Calculations on Mg₃Sb₂P₄ [No. 215] (+3.6% biaxial (001) strain at constant perpendicular cell length) with DFT-PBE yield a density of states within about 0.2 eV of the Fermi level of 0.190 states/eV per atom.
Calculations on HfTiPtSe6 [P3m1] (+3% biaxial strain in the (0001) plane) with vdW-DF (remark: doubtful) yield a density of states within about 0.2 eV of the Fermi level of 0.223 states/eV per atom.
Experiment gives unstrained Mn2Sb (P4/nmm) an ordered moment of 3.87 μB (single crystal, for Mn, single-crystal neutron diffraction extrapolated to 0 K). Calculations on dimanganese antimonide [No. 129] (shear strain of +4.5% between the [001] and [110] directions) with DFT-PBE (remark: not the ground state) yield a density of states within about 0.2 eV of the Fermi level of 0.889 states/eV per atom, a spin polarisation near the Fermi level of -20.18 % and a largest spin moment on one atom of 2.908 μB.
Calculations on iron cobalt platinum boride (FeCoPt₂B₄) [No. 6] (-1.6% isotropic strain within the (100) plane) with DFT (LDA) (remark: doubtful: the average over energy may be far from the value at the Fermi level itself, and can even change the other way) yield a density of states within about 0.2 eV of the Fermi level of 0.235 states/eV per atom.
Calculations on Sr2PbNbO6 [P4mm] with DFT (r2SCAN) yield a density of states within about 0.2 eV of the Fermi level of 0.120 states/eV per atom and an energy relative to the P4/mmm structure of -18.38 meV/atom.
With DFT (r2SCAN), we obtain for chromium molybdenum nitride (CrMoN₂) [No. 25] (-0.5% isotropic strain within the (001) plane) a density of states within about 0.2 eV of the Fermi level of 0.598 states/eV per atom and a mean Fermi velocity of 3.630 10⁵ m/s.
With DFT-PBEsol, we obtain for rutile VO2 [P42/mnm] (+1% biaxial strain in the (001) plane) (remark: doubtful) a density of states within about 0.2 eV of the Fermi level of 0.762 states/eV per atom, an energy relative to the unstrained cell of 2.227 meV/atom and a mean in-plane stress, positive in tension of 4.286 GPa.
With TPSS, we obtain for titanium palladium silicide (TiPdSi₂) [No. 31] (-4.5% isotropic strain within the (001) plane) a density of states within about 0.2 eV of the Fermi level of 0.435 states/eV per atom.
With DFT-PBE, we obtain for hafnium titanium silicide (HfTiSi₄) [No. 38] (shear strain of +3.6% between the [010] and [100] directions) a density of states within about 0.2 eV of the Fermi level of 0.248 states/eV per atom, an energy relative to the unstrained cell of 8.052 meV/atom and a shear stress of 4.639 GPa.
With vdW-DF-cx, we obtain for chromium molybdenum oxide (CrMoO₆) [No. 123] (at 7.5 GPa) a density of states within about 0.2 eV of the Fermi level of 0.433 states/eV per atom.
With DFT (LDA), we obtain for Cd₃SiS [No. 156] a density of states within about 0.2 eV of the Fermi level of 0.391 states/eV per atom.
Calculations on tantalum titanium silicide (TaTiSi₄) [No. 22] with DFT-PBE yield a density of states within about 0.2 eV of the Fermi level of 0.259 states/eV per atom.
With DFT-PBEsol, we obtain for RuCo₃GeSi₃ [No. 146] (+0.75% isotropic strain within the (0001) plane) a density of states within about 0.2 eV of the Fermi level of 0.620 states/eV per atom, a spin polarisation near the Fermi level of -44.41 %, a largest spin moment on one atom of 0.269 μB, an energy relative to the unstrained cell of 1.544 meV/atom and a mean in-plane stress, positive in tension of 2.696 GPa.
Calculations on the Pt-Pd compound Pt₃Pd [No. 65] with DFT (r2SCAN) yield a density of states within about 0.2 eV of the Fermi level of 1.720 states/eV per atom.
With TPSS, we obtain for WMo [R-3m] a density of states within about 0.2 eV of the Fermi level of 0.749 states/eV per atom and a mean Fermi velocity of 6.878 10⁵ m/s.
With DFT (LDA), we obtain for Au8S [Immm] (started as Immm) a density of states within about 0.2 eV of the Fermi level of 0.345 states/eV per atom.
Calculations on lanthanum rhodium silicide (LaRhSi₃) [No. 107] with WC yield a density of states within about 0.2 eV of the Fermi level of 0.357 states/eV per atom.
Calculations on In₂CO [No. 166] (ε_[0001] = -0.8%, uniaxial) with DFT-PBE yield a density of states within about 0.2 eV of the Fermi level of 0.196 states/eV per atom, a mean Fermi velocity of 4.815 10⁵ m/s, an energy relative to the unstrained cell of 0.548 meV/atom and a uniaxial stress, positive in tension of -1.539 GPa.
With RPBE, we obtain for epsilon-Cu₃Sn [No. 59] (+1.5% biaxial (001) strain at constant perpendicular cell length) a density of states within about 0.2 eV of the Fermi level of 0.258 states/eV per atom.
With DFT (LDA), we obtain for strontium titanium niobium oxide (Sr₂TiNbO₆) [No. 123] a density of states within about 0.2 eV of the Fermi level of 0.211 states/eV per atom.
Calculations on the Mg-Tl-Ga compound Mg₂TlGa [No. 216] with PBEsol+D3(BJ)-ATM yield a density of states within about 0.2 eV of the Fermi level of 0.377 states/eV per atom.
With DFT-PBEsol, we obtain for elemental silver [No. 166] a density of states within about 0.2 eV of the Fermi level of 0.278 states/eV per atom and a mean Fermi velocity of 12.93 10⁵ m/s.
Calculations on titanium tungsten carbide (Ti₄WC₅) [No. 166] with DFT-PBEsol yield a density of states within about 0.2 eV of the Fermi level of 0.244 states/eV per atom.
Calculations on RuWCN [No. 156] with DFT-PBEsol yield a density of states within about 0.2 eV of the Fermi level of 0.484 states/eV per atom.